First-principles data

| Formula | Space group | Case | Functional | Remark | Result | experiment |
|---|---|---|---|---|---|---|
| ordered Mg0.5Zn0.5SiO3 | R3, #146 | - | MACE-MPA-0 (machine-learned potential) | - | elastic constant C44 55.96 GPa; VRH Poisson's ratio 0.285; speed of sound (longitudinal, polycrystalline) 8.254 km s⁻¹; isotropic aggregate V_S 4.524 km s⁻¹; Debye temperature from elastic wave velocities 717.2 K | - |
| Al3V3N8 | P-6, #174 | - | MACE-MPA-0 (machine-learned potential) | - | Hill-averaged shear modulus G_H 38.22 GPa; VRH-averaged elastic modulus E 104.8 GPa; elastic constant C11 176.6 GPa; elastic constant C12 120.4 GPa; elastic constant C13 91.77 GPa; elastic constant C33 259.4 GPa | - |
| wurtzite AlN | P63mc | - | SevenNet-l3i5+D3(BJ) (machine-learned potential) | - | cell volume per atom 10.4 Å^3/atom | volume 10.43 Å³/atom (diffraction) |
| BAl2N3 | P3m1, #156 | pressurized to 6 GPa | PBEsol | - | volumetric strain -2.461 % | - |
| CdTiH3F3 | Pmmm, #47 | - | SevenNet-l3i5 (machine-learned potential) | doubtful: it relaxed to a cell whose proportions differ from the given one's by over 8% | K_0 28 GPa | - |
| ScZnAlO4 | R3m | -0.75% biaxial strain in the (0001) plane | LDA | - | strain energy 1.408 meV per atom; mean in-plane normal stress in the tension-positive convention -2.599 GPa | - |
| cubic strontium titanium trioxide | Pm-3m, #221 | applied [110]–[001] shear of +1.5% | PBEsol | - | mean NN distance 2.106 Å; smallest first-neighbour distance of strontium 2.740 Å; longest Sr bond length in the first coordination shell 2.769 Å | - |
| SnSi3CGe3 | Cm | +3% biaxial strain in the (001) plane, other dimensions held | PBE | - | strain energy 20.38 meV per atom; mean in-plane normal stress in the tension-positive convention 4.984 GPa | - |
| ordered BaHf0.5Zr0.5O3 | P4/mmm, #123 | -1.6% biaxial strain parallel to (110) | PBEsol | - | m_e* 0.47 m_0 | - |
| ZnC2S4 | P2_1/c, #14 | uniaxial strain ε = -1% along [001] | LDA | - | density of states within about 0.4 eV of the Fermi energy 0.252 states/eV per atom | - |
| W2Fe4ZnSn | R-3m | no spin | PW91 | doubtful | density of states within about 0.4 eV of the Fermi energy 0.968 states/eV per atom | - |
| AsTe | P6_3/mmc, #194 | starting prototype: wurtzite | PBE | - | cell volume per atom 32.2 Å^3/atom | - |
| TaWS2Se2 | P3m1, #156 | - | r2SCAN+D3(BJ) | - | E_f -0.91 eV/atom | - |
| Al2NP | P3m1, #156 | (0001)-plane biaxial strain: +2%, cell clamped out of plane | PET-OMat-S (machine-learned potential) | without LO-TO splitting | ω_max(Γ) 610 cm-1 | - |
| InCoAu2Sn2 | Immm, #71 | - | PBEsol | without LO-TO splitting | ω_max(Γ) 200 cm-1 | - |
| Ag2SiO3 | Cmcm | - | r2SCAN+rVV10 | doubtful: it relaxed to a cell whose proportions differ from the given one's by over 8% | directionally averaged hole effective mass (harmonic mean) 1.211 m_0; Hill-averaged shear modulus G_H 33.81 GPa; VRH-averaged elastic modulus E 89.93 GPa | - |